Calculated properties

[r²SCAN] Pt₂Cu in P-3m1, #164: formation energy = -0.12 eV/atom
[r2SCANh] PbZn₁₅Ge₁₆O₄₈ in R3, #146: formation energy = -1.74 eV/atom
[r²SCAN] Ni6SnSi in P4/mmm: formation energy = -0.27 eV/atom
[r²SCAN] Tl₂TiO₃ in Pnma, #62: formation energy = -1.99 eV/atom
[r²SCAN] TiAl in R-3m, #166: formation energy = -0.20 eV/atom [experimental value: TiAl (P4/mmm): formation enthalpy = -70.2 kJ/mol]
[PBEsol] Sc₂Ni₂In in P4/mbm, #127: formation energy = -0.55 eV/atom
[r²SCAN] AgCd₂GaO₄ in I-42m, #121: formation energy = -1.25 eV/atom
[r²SCAN] Ta₈Au in I4/mmm, #139: formation energy = -0.06 eV/atom
[r²SCAN] Nd₂Ir in Pnma, #62: formation energy = -0.64 eV/atom
[r2SCAN+rVV10] BiIn₃S₆ in P2₁/m, #11: formation energy = -0.67 eV/atom
[r²SCAN] Hf2Sn in Pnma: formation energy = -0.36 eV/atom
[HSE06+D3] CaMg₂As₂ in P-3m1, #164: formation energy = -1.11 eV/atom
[r2SCAN+rVV10] Ba2In in Pnma: formation energy = -0.43 eV/atom
[r2SCAN+rVV10] half-Heusler YNiBi in F-43m: formation energy = -0.77 eV/atom
[r²SCAN] Cs₃TaO₄ in Pnma, #62: formation energy = -2.43 eV/atom
[r²SCAN] Fe₅Pt in Cmmm, #65: formation energy = -0.16 eV/atom